DFT results

B2 ScPt (Pm-3m) by r²SCAN+D4 -> a-axis length 3.275 Å [lab value: a = 3.268 Å (CsCl type)]
yellow InCl by optB88-vdW -> a-axis length 12.379 Å [lab value: a = 12.368 Å (cubic)]
MgAl2O4 spinel (Fd-3m) by DFT-HSE06 (remark: the highest polar mode's) -> transverse optical phonon frequency at the Γ point 677 cm⁻¹
RhSn2 (I4/mcm) by PET-OMATPES (a learned potential that was trained on r²SCAN), at its own relaxed structure and not DFT's -> cell volume per atom 20 Å³/atom [lab value: volume = 19.25 Å³/atom (diffraction)]
Ba3Cr2O8 (R-3m) by B3LYP -> a-axis length 5.843 Å, c lattice constant 21.498 Å [lab value: a = 5.73, c = 21.368 Å (hexagonal (rhombohedral) high-temperature phase, 200 K, hexagonal setting, neutron powder diffraction)]
Pb2VO2(SeO3)2Cl (P21), r2SCAN-optimized structure by an optimally tuned hybrid with spin-orbit coupling -> calculated minimum direct energy gap 3.19 eV
CsHoZnTe3 (Cmcm) by SCAN -> a-axis length 4.380 Å, lattice constant b 17.042 Å, c lattice constant 11.604 Å [lab value: a = 4.376, b = 16.721, c = 11.582 Å (153 K, X-ray diffraction, on the paper's own axes)]
tetragonal CsAuCl3 perovskite (I4/mmm), on the r2SCAN+rVV10 structure by QSGW -> calculated minimum direct energy gap 1.64 eV
cubic Laves phase GdIr2 by HSE06+D3 -> a-axis length 7.448 Å [lab value: a = 7.55 Å (C15 Cu2Mg type)]
cubic CdF2 by PBEsol, at 300 K with vibrations, on the crystal relaxed again in that -> cell volume per atom 13 Å³/atom [lab value: volume = 13.03 Å³/atom (diffraction)]
molybdite (MoO3) by PBE+U (remark: it relaxed far from the starting structure) -> a-axis length 16.737 Å, lattice constant b 3.692 Å, c lattice constant 3.928 Å [lab value: a = 13.86, b = 3.697, c = 3.962 Å (diffraction, on the paper's own axes)]
CeRhAs (Pnma) by MS2 -> local spin moment on Ce 0.00 μB